PBEsol run on Fe4PdPtNi2 (P4/mmm), 1 + 1 superlattice finished: net spin moment = 1.64 μ_B/atom
r2SCAN run on Li4BaNaSi2 (Pmm2), 1 + 1 superlattice (remark: doubtful) finished: DOS near EF (about ±0.4 eV) = 0.408 states/eV per atom
PBEsol run on Sc2InN3 (Immm) finished: average electron effective mass = 0.41 m0
PBEsol run on InAlAsP (Pmm2) finished: average volume per atom = 24.0 Å3/atom
HSEsol run on GeSb2STe3, 2D sheet (remark: doubtful) finished: ionization potential = 4.75 eV
PET-OMat-S (machine-learned potential) run on CoNiSi2Ge2 (P4/mmm), 2 + 2 superlattice finished: average volume per atom = 14.1 Å3/atom
rev-vdW-DF2 run on CdSiSeTe2, 2D sheet, two layers, turned 180°, Te over Si (remark: doubtful) finished: DOS near EF (about ±0.2 eV) = 0.385 states/eV per atom
PBE run on LaCo2Ge2 (I4/mmm) finished: DOS near EF (about ±0.4 eV) = 0.871 states/eV per atom
HSE06 run on HfZrSO (P3m1), 1 + 1 superlattice finished: computed band gap = 0.00 eV
RPBE run on TaPbS2 (P63/mmc) finished: computed band gap = 0.00 eV; vs experiment: band gap = 0 eV (a metal, no gap)
r2SCAN run on L10 NiPd (P4/mmm), 1 + 1 superlattice finished: net spin moment = 0.59 μ_B/atom
LDA run on MoSTe, 2D sheet, two layers, turned 180°, Te over S finished: binding energy per unit area between the two layers = 0.106 J m⁻²